Simulation summary

Formula; Space group; System; Theory; Remark; Bulk modulus [GPa]; expt.
CuAlTe2 (copper aluminum telluride); P3m1, #156; -; PET-MAD-S 1.6+D3(BJ) (machine-learned potential); -; 53; -
hexagonal close-packed Pd; -; initial structure: hcp; PW91; -; 174; Pd (fcc, Fm-3m): bulk modulus 189 GPa (293 K, adiabatic)
L12 Ni3Ge; -; -; MACE-MPA-0 (machine-learned potential); -; 189; -
B4N3P; P-6m2, #187; -; LDA; -; 110; -
Sn6S5Se; P-3m1, #164; -; LDA; -; 64; -
intermetallic MgMnBi; F-43m, #216; -; PET-OMat-S (machine-learned potential); -; 41; -
WCoGe2Si2; P4/mmm, #123; -; MACE-MPA-0 (machine-learned potential); -; 174; -
wurtzite AlP; P63mc; -; WC; -; 87; AlP (F-43m): bulk modulus 95 GPa
Fe; Fm-3m, #225; -; PBEsol; doubtful; 320; Fe (Im-3m): bulk modulus 166.9 GPa (single crystal, from literature single-crystal elastic constants)
CsCl-type TiCu; -; -; PET-OMat-S (machine-learned potential); -; 123; -
TiSnSe4 (titanium tin selenide); P2/m, #10; -; optB88-vdW; -; 33; -
Ca3MgO4 (calcium magnesium oxide); P4/mmm, #123; -; SevenNet-0 (machine-learned potential); -; 108; -
intermetallic MnFePtNi9; P4mm, #99; -; MACE-MPA-0 (machine-learned potential); -; 202; -
HfO2 (hafnium oxide); P63mc, #186; -; PBE+D3(BJ); -; 76; HfO2 (PbCl2 type, Pnma): bulk modulus 340 GPa
Na2Sn2O3 (sodium tin oxide); R-3m, #166; -; PBE; -; 36; -
TiSnS4 (titanium tin sulfide); P3m1, #156; -; MACE-MPA-0+D3(BJ) (machine-learned potential); -; 46; -
CaCl2 (calcium chloride); R-3m, #166; -; rev-vdW-DF2; -; 19; -
CuBiTeCl2; Cmcm, #63; -; optB88-vdW; -; 31; -
PbNiCo2O4 (lead nickel cobalt oxide); P2/m, #10; -; PET-MAD-S 1.6 (machine-learned potential); -; 190; -
KCu3O2 (potassium copper oxide); R-3m, #166; -; PBEsol; -; 60; -
MgZnSi2O6; R3, #146; -; rigid-ion Morse (force field); -; 194; -
SnGe3Si2N8; Pm; -; PET-OMAD-S (machine-learned potential); -; 164; -
B2NP; P3m1, #156; -; PBE; -; 214; -
intermetallic Cu2NiAl; F-43m, #216; -; PET-OMat-S (machine-learned potential); -; 150; -
Ag3Ni; Pm-3m; -; EAM (force field); -; 118; -
InBGe; P63/mmc, #194; -; PET-OMAD-S (machine-learned potential); -; 64; -
ordered Ge0.75Si0.25; P-4m2, #115; -; GFN1-xTB (tight binding); -; 73; -
GeSi6C6Sn; R3m, #160; -; PBE; -; 162; -
intermetallic MnCo5Pd2; P3m1, #156; -; MACE-MPA-0 (machine-learned potential); -; 156; -
PtCoSi; P3m1; -; MACE-MPA-0 (machine-learned potential); -; 189; -
BaPbSn2O6 (barium lead tin oxide); P4/mmm, #123; -; SevenNet-l3i5 (machine-learned potential); -; 140; -
ordered NiGe0.5Si0.5; P21, #4; -; MACE-MPA-0 (machine-learned potential); -; 157; -